Benchmark for YbMn2Sb2 (P-3m1)

Bulk modulus: calculated: DFT-r2SCAN 49 GPa; r2SCAN+rVV10 51.1 GPa | experiment: 42.17 GPa (single crystal, single-crystal XRD in a diamond anvil cell)
Band gap: calculated: DFT-HSE06 0.61 eV; r2SCAN+rVV10 0.00 eV; DFT-r2SCAN 0.00 eV; WC 0.00 eV; DFT-PBE 0.00 eV | experiment: 0.4 eV (single crystal, thermal activation of resistance)